Simulation summary

SevenNet-0 (machine-learned potential) run on ordered PbZr0.5Hf0.5O3 in P4/mmm, tetragonal finished: V/N = 14.6 Å^3/atom
WC run on tin iron niobium oxide Sn2FeNbO6 in P4/mmm, tetragonal (remark: doubtful) finished: V/N = 12.4 Å^3/atom
DFT-LDA run on Pd2SbHg in Fm-3m finished: V/N = 17.4 Å^3/atom
CHGNet 0.3.0 (machine-learned potential) run on ordered Ba0.5Sr0.5TiO3 in P4mm, tetragonal, +1.5% biaxial strain parallel to (001) finished: V/N = 13.0 Å^3/atom
DFT (PBEsol) run on ordered W0.75Mo0.25O3 in Pmm2, orthorhombic finished: V/N = 13.9 Å^3/atom
DFT (PBEsol) run on Sc2Y intermetallic in R-3m, rhombohedral finished: V/N = 25.8 Å^3/atom
optB88-vdW run on smithsonite (zinc carbonate) finished: V/N = 9.6 Å^3/atom; vs lab value: volume 9.39 Å³/atom (diffraction)
PBEsol+D3(BJ) run on CsBa2PCl2 in P-6m2, hexagonal finished: V/N = 34.4 Å^3/atom
PBE+D3(BJ) run on AlB3N4 in Imm2, at 2 GPa finished: V/N = 9.7 Å^3/atom
DFT (PBEsol) run on CuSiSb2 in P4/mmm, tetragonal, P = 6 GPa finished: V/N = 18.3 Å^3/atom
PBE+D3(BJ) run on hexagonal-diamond Ge in P63/mmc finished: V/N = 23.1 Å^3/atom; vs lab value: Ge (Fd-3m): volume 22.64 Å³/atom (298 K, diffraction)
PET-OMAD-S (machine-learned potential) run on w-boron nitride in P6_3mc, hexagonal, +1.2% biaxial strain parallel to (0001) finished: V/N = 6.0 Å^3/atom; vs lab value: unstrained BN (F-43m): volume 5.91 Å³/atom (diffraction)
PBE+U run on Ca4GdB3O10 in Cm, monoclinic finished: V/N = 12.8 Å^3/atom; vs lab value: volume 12.49 Å³/atom (diffraction)
SevenNet-0 (machine-learned potential) run on Nb (niobium metal) in Im-3m, cubic, P = 15 GPa finished: V/N = 17.0 Å^3/atom; vs lab value: Nb (Im-3m) at ambient pressure: volume 17.98 Å³/atom (diffraction)
WC run on 3C-silicon carbide in F-43m, cubic, P = 10 GPa finished: V/N = 10.1 Å^3/atom; vs lab value: SiC (F-43m) at ambient pressure: volume 10.35 Å³/atom (diffraction)
MACE-MPA-0+D3(BJ) (machine-learned potential) run on berlinite aluminium phosphate in P3_221, trigonal, P = 10 GPa finished: V/N = 10.7 Å^3/atom; vs lab value: AlPO4 (P3221) at ambient pressure: volume 12.88 Å³/atom (298 K, diffraction)